Computed values

Pd2AlSn (P21/c); PBEsol; energy of formation: -0.7 eV/atom
HfPt6Ge6 (#191); MS0 (remark: doubtful: it includes the strain energy of another functional's geometry); energy of formation: -0.3 eV/atom
LaFeIrSi2 (#22), chemically ordered, F222; r²SCAN; energy of formation: -0.8 eV/atom
SbSe2 (#205); rev-vdW-DF2; energy of formation: 0.0 eV/atom
PtCu15 (#187); SevenNet-l3i5 (machine-learned potential); energy of formation: 0.0 eV/atom
YAuSi (#194); LDA; energy of formation: -0.9 eV/atom
Hf2TaTiO8 (#21); optPBE-vdW; energy of formation: -3.4 eV/atom
Sb2S2Se (#166); SCAN+rVV10; energy of formation: -0.2 eV/atom
Bi2Al3P3S3 (#25); PET-OMat-S (machine-learned potential); energy of formation: -0.4 eV/atom
Zr3S2Se2Te2 (#156); rev-vdW-DF2; energy of formation: -1.3 eV/atom
Cu2PtAl3 (#123); PBEsol; energy of formation: -0.5 eV/atom
O1-nickel(IV) oxide (#164); LDA (remark: doubtful: it includes the strain energy of another functional's geometry); energy of formation: -1.0 eV/atom
UPSe (#129); PBEsol; energy of formation: -1.0 eV/atom
YNi3B2 (P6/mmm); SevenNet-0 (machine-learned potential); energy of formation: -0.5 eV/atom
AgSnSb (#156); PBEsol; energy of formation: 0.1 eV/atom
In2Ga4Te3S3 (#8); r2SCAN+D3(BJ); energy of formation: -0.6 eV/atom
NbSnPtS6 (#146); LDA (remark: doubtful: it includes the strain energy of another functional's geometry); energy of formation: -0.6 eV/atom
Zr4TiCrN6 (#12); r²SCAN; energy of formation: -1.5 eV/atom
MnAu9Cu2 (P4/mmm); r²SCAN (remark: doubtful: it includes the strain energy of another functional's geometry); energy of formation: -0.1 eV/atom
Y2CoTiO6 (#148); WC (remark: doubtful: it includes the strain energy of another functional's geometry); energy of formation: -3.0 eV/atom
TiMoReSe6 (#8); rev-vdW-DF2; energy of formation: -0.7 eV/atom
PuSn (#225); MS1 (remark: not the ground state); energy of formation: 0.0 eV/atom
Sr3Si2O7 (#139); SevenNet-0 (machine-learned potential); energy of formation: -2.8 eV/atom
ZrAu2Al (#194); MACE-MPA-0 (machine-learned potential); energy of formation: -0.6 eV/atom
BaPbPCl (#160); optB88-vdW; energy of formation: -1.5 eV/atom
NbS2 (R3m); RPA@r2SCAN; energy of formation: -1.2 eV/atom; vs expt.: NbS2 (phase not stated): formation enthalpy = -356 kJ/mol, or -1.23 eV/atom (298.15 K)
BaCoSn3 (#107); SevenNet-l3i5 (machine-learned potential); energy of formation: -0.4 eV/atom
CdPbAs2 (#122); r²SCAN; energy of formation: -0.1 eV/atom
K2NbVS4 (#187); SevenNet-0 (machine-learned potential); energy of formation: -1.1 eV/atom
Be3HgZn3Se7 (#160); HSE06; energy of formation: -0.7 eV/atom
tetragonal sodium metatantalate (#127); PBEsol; energy of formation: -2.7 eV/atom; vs expt.: NaTaO3 (orthorhombic perovskite, Pnma): formation enthalpy = -1378 kJ/mol, or -2.856 eV/atom (powder, 298 K, oxide melt solution calorimetry with thermochemical cycle)
Rb2PbBr2I2 (#139); WC; energy of formation: -1.6 eV/atom